Calculations on CdZnS2 [P-4m2] with PBE yield a volume of 23 Å³ per atom. With SevenNet-l3i5 (machine-learned potential), we obtain for Fe2Ni5 [C2/m] (+3% biaxial strain in the (001) plane) a volume of 11 Å³ per atom. Calculations on tetragonal ordered Mg0.5Zn0.5O [P-4m2] with PET-OMat-S (machine-learned potential) yield a volume of 12 Å³ per atom. Calculations on rhombohedral HfVCN [R3m] with LDA yield a volume of 10 Å³ per atom. Calculations on tetragonal Pt6GaPb [P4/mmm] (+0.5% (100) biaxial strain) with PBE yield a volume of 17 Å³ per atom. Calculations on monoclinic HfSi2N4 [Pm] with GFN1-xTB (tight binding) yield a volume of 13 Å³ per atom. Calculations on tetragonal Sr2NiTeO6 [I4/m] (-1% uniaxial strain parallel to [001]) with r2SCAN (remark: not the ground state) yield a volume of 12 Å³ per atom. Measurements on unstrained Sr2NiTeO6 (C2/m) find a volume of 12.34 Å³/atom (diffraction). Calculations on Cd3Sn3SSe5 [P3m1] with SevenNet-l3i5+D3(BJ) (machine-learned potential) yield a volume of 32 Å³ per atom. With PBEsol, we obtain for orthorhombic VFe4 [Fmmm] a volume of 11 Å³ per atom. Calculations on orthorhombic ordered AlAs0.75Sb0.25 [Pmm2] with PBE yield a volume of 25 Å³ per atom. With PBEsol, we obtain for orthorhombic TaAl2 [Cmmm] a volume of 16 Å³ per atom. With MACE-MPA-0 (machine-learned potential), we obtain for tetragonal SrCaSn2O6 [I-42m] a volume of 13 Å³ per atom. With PBEsol, we obtain for tetragonal SrSnO3 [I4/mcm] (+3% (100) biaxial strain) a volume of 14 Å³ per atom. Experiment gives unstrained SrSnO3 (Pnma) a volume of 13.07 Å³/atom (diffraction). Calculations on tetragonal ordered Sn0.2Si0.8C [I-4] (3 GPa) with GFN1-xTB (tight binding) yield a volume of 11 Å³ per atom. Calculations on orthorhombic ScTaO4 [Pnc2] with MACE-MPA-0 (machine-learned potential) yield a volume of 12 Å³ per atom. With MEAM (force field), we obtain for tetragonal Pt3Fe [P4/mmm] (+2.4% (001) biaxial strain) a volume of 14 Å³ per atom. In the lab, unstrained Pt3Fe (Pm-3m) shows a volume of 14.42 Å³/atom (diffraction). With EAM (force field), we obtain for monoclinic WTa7 [P2/m] a volume of 18 Å³ per atom. Calculations on GeSc2SeTe3 [Imm2] (at 1 GPa) with PET-OMAD-S (machine-learned potential) yield a volume of 26 Å³ per atom. With EAM (force field), we obtain for rhombohedral Ti3Mo3Co7 [R3m] (-0.75% (11-20) biaxial strain) a volume of 14 Å³ per atom. With CHGNet 0.3.0 (machine-learned potential), we obtain for Pb6S5Se [P-3m1] (+3% biaxial strain in the (0001) plane) a volume of 28 Å³ per atom. With PBEsol, we obtain for hexagonal Hf3Bi [P63/mmc] a volume of 22 Å³ per atom. Calculations on SnSTe [P3m1] with rev-vdW-DF2 yield a volume of 27 Å³ per atom. With r2SCAN, we obtain for tetragonal Ti2Pt2SiGe [P-4m2] a volume of 17 Å³ per atom. Calculations on monoclinic Ag3Cu3In2 [Pm] with LDA yield a volume of 15 Å³ per atom.